Calculated properties

| compound | symmetry | case | method | remark | result | lab value |
|---|---|---|---|---|---|---|
| GaIn<sub>3</sub>As<sub>2</sub>Sb<sub>2</sub> | Pmm2 | - | DFT-r2SCAN | - | elastic Debye temperature 236.3 K | - |
| PbSnCaSrTe<sub>4</sub> | P2/m | - | DFT-HSE06 | - | theoretical band gap 1.74 eV | - |
| Zn<sub>5</sub>CdMgO<sub>7</sub> | R3m | under 5 GPa | PET-MAD-S 1.6 (machine-learned potential) | - | volume 11.9 Å³/atom | - |
| C4H8N2O2Se | P-1 | +3% uniaxial strain along [010] | r2SCAN+D3(BJ) | doubtful | electron effective mass 3.80 m_e | - |
| orthorhombic WB | - | uniaxially strained by -1.6% along [010] | LAK | - | density of states within about 0.2 eV of the Fermi level 0.344 states/eV per atom; mean Fermi velocity 7.257 10⁵ m/s | - |
| Cr<sub>7</sub>V | I4/mmm | - | optB88-vdW | - | density of states within about 0.2 eV of the Fermi level 0.638 states/eV per atom | - |
| AlNb<sub>4</sub>Ti<sub>5</sub> | P4/mmm | at the lattice parameters of Ti<sub>5</sub>W<sub>4</sub>Al | DFT-r2SCAN | - | theoretical band gap 0.00 eV | - |
| KScS2 | P63/mmc | - | HSE06+BSE | - | binding energy of the lowest direct exciton 0.586 eV; energy of the lowest bright exciton 3.049 eV; refractive index at 589 nm with excitons 2.633 | - |
| La3Au3Bi2AsH3 | R3 | - | TASK | - | electron effective mass 0.61 m_e | - |
| Pb<sub>3</sub>MgTeS<sub>2</sub>Se | P1 | under 0.5 GPa | DFT-PBEsol | - | electron effective mass 0.22 m_e | - |
| Ga<sub>3</sub>Al<sub>3</sub>AgSr | P4mm | -0.5% equibiaxial strain in (100) | PET-OMAD-S (machine-learned potential) | - | energy relative to the unstrained cell 0.315 meV/atom; mean in-plane stress, positive in tension -0.560 GPa | - |
| C<sub>2</sub>N<sub>4</sub>O<sub>4</sub>S<sub>3</sub> | C2/c | - | rVV10 | - | hole mass (harmonic mean over directions) 3.845 m_e | - |
| NiCoSc<sub>2</sub>O<sub>6</sub> | P2<sub>1</sub>/c | - | N12 | - | largest spin moment on one atom 0.628 μB | - |
| Zn<sub>3</sub>Np | Pm-3m | - | DFT-PBEsol | not the ground state | density 9.658 g/cm³; mean distance to the nearest neighbour 2.975 Å; lattice constant a 4.207 Å; mean distance from the Zn site to its 12 nearest neighbours 2.975 Å | - |
| Mo3Ga2 | P4/mbm | - | DFT-r2SCAN | - | formation energy 0.04 eV/atom | - |
| GaAl3AsSb3 | P3m1 | +2% biaxial strain in the (10-10) plane | DFT-PBEsol | - | energy relative to the unstrained cell 7.438 meV/atom; mean in-plane stress, positive in tension 2.151 GPa | - |
| B1 CaO | - | uniaxially strained by -1.2% along [110] | rigid-ion Morse (force field) | - | volume 13.5 Å³/atom | unstrained CaO (Fm-3m): volume = 13.95 Å³/atom (298 K, diffraction) |
| TaVSiC<sub>3</sub> | P3m1 | - | RPA@r2SCAN | - | formation energy 0.09 eV/atom | - |
| Zr8Zn4InGa3 | Immm | -4.5% biaxial strain in the (010) plane | DFT-PBEsol | - | density of states within about 0.4 eV of the Fermi level 0.705 states/eV per atom; energy relative to the unstrained cell 33.08 meV/atom; mean in-plane stress, positive in tension -6.269 GPa | - |
| Mn<sub>2</sub>WVTa<sub>4</sub> | P4/mmm | - | DFT-r2SCAN | - | volume 15.3 Å³/atom | - |
| TaBiBa<sub>2</sub>O<sub>6</sub> | C2/m | uniaxially strained by -0.75% along [001] | TASK | - | onset of strong absorption (10 per μm) 4.249 eV; reflectance at 589 nm 13.55 %; refractive index at 589 nm 2.165; extinction coefficient at 589 nm 0.000; refractive index at 193 nm 2.669; extinction coefficient at 193 nm 1.289 | - |
| GeTiSe<sub>3</sub> | R-3 | - | r2SCAN+D3(BJ) | doubtful | largest spin moment on one atom 0.450 μB | - |
| Bi<sub>2</sub>Ag<sub>2</sub>CuFr<sub>3</sub> | P-1 | P-1 ordering, 67% unlike pairs | HSE12 | doubtful: it includes the strain energy of another functional's geometry | energy relative to the C2/m order with 67% unlike pairs -1.212 meV/atom | - |
| Al<sub>5</sub>TaTi<sub>4</sub> | P4/mmm | +1.6% biaxial strain parallel to (001), zero out-of-plane strain | DFT-PBEsol | - | density of states within about 0.2 eV of the Fermi level 0.831 states/eV per atom; energy relative to the unstrained cell 6.755 meV/atom; mean in-plane stress, positive in tension 4.460 GPa | - |